Computed values

| Compound | Symmetry | Case | Theory | Remark | Result | experiment |
|---|---|---|---|---|---|---|
| LaCeRu2Sn2 | P-6m2 | - | PBEsol | - | volume 21.8 Å³ per atom | - |
| TiCu | R-3m | - | PBE | - | formation energy 0.11 eV per atom | TiCu (P4/nmm): formation enthalpy = -22.2 kJ/mol, or -0.115 eV/atom (powder, calorimetry) |
| NbAlC2 | P3m1 | - | PBEsol+SOC | - | density of states within about 0.2 eV of the Fermi level 0.165 states/eV per atom; mean Fermi velocity 4.115 10⁵ m/s | - |
| tin selenide | P6_3mc | - | PBE | doubtful: it includes the strain energy of another functional's geometry | formation energy -0.33 eV per atom | SnSe (Pnma): formation enthalpy = -88.7 kJ/mol, or -0.46 eV/atom (298.15 K) |
| SrZrCu4Si4 | P4mm | on the lattice of SrZrPd4Si4 | PBEsol | - | density of states within about 0.2 eV of the Fermi level 0.291 states/eV per atom | - |
| Mn2RhCo | Fm-3m | - | SevenNet-0 (machine-learned potential) | - | shear modulus (Hill average) 64.73 GPa; Young's modulus (Hill average) 176.6 GPa; elastic constant C11 280.1 GPa; elastic constant C12 184.2 GPa; elastic constant C44 79.15 GPa; Poisson's ratio (Hill average) 0.364 | - |
| MgFeO2 | Pmmm | under biaxial strain of +1% in the (001) plane | PBEsol | - | magnetic moment 0.00 μB per atom | - |
| TiWC | P3m1 | P = 5 GPa | PET-MAD-S 1.6 (machine-learned potential) | - | volume 12.2 Å³ per atom | - |
| K2TaSbO6 | Fm-3m | at 9 GPa | SevenNet-0+D3(BJ) (machine-learned potential) | - | volume 12.2 Å³ per atom | - |
| LuAP | R32 | constrained to the ScAlO3 lattice | optB86b-vdW | - | theoretical smallest direct gap 4.828 eV | - |
| HfZrS2Se2 | P-3m1 | - | PET-OMat-S+D3(BJ) (machine-learned potential) | - | volume 23.0 Å³ per atom | - |
| AgCuBr2 | R3m | +2.25% uniaxial strain along [0001] | PBE | - | volume 27.1 Å³ per atom | - |
| body-centered cubic molybdenum | - | - | PBEsol | - | elastic constant C44 111.2 GPa; Poisson's ratio (Hill average) 0.302; longitudinal speed of sound in a polycrystal 6.656 km/s; transverse speed of sound in a polycrystal 3.542 km/s; elastic Debye temperature 474.1 K | C44 = 108.9 GPa (298 K, ultrasonic pulse superposition), Poisson's ratio = 0.31 (bcc, 298 K), longitudinal speed of sound = 6.25 km/s (polycrystal, 295 K), transverse speed of sound = 3350 m/s (298 K), Debye temperature = 450 K (calorimetric, low-temperature limit) |
| YSc2InN4 | I-4m2 | uniaxial strain ε = -1% along [001] | LDA | - | theoretical smallest direct gap 0.573 eV | - |
| B2 titanium aluminide | - | - | PET-OMat-S (machine-learned potential) | without LO-TO splitting | highest zone-center phonon 314 cm⁻¹ | - |
| NiF2 | P42/mnm | on the lattice of VF2 | PET-OMat-S (machine-learned potential) | - | lowest optical phonon at the zone centre (negative if imaginary) 128.4 cm⁻¹ | - |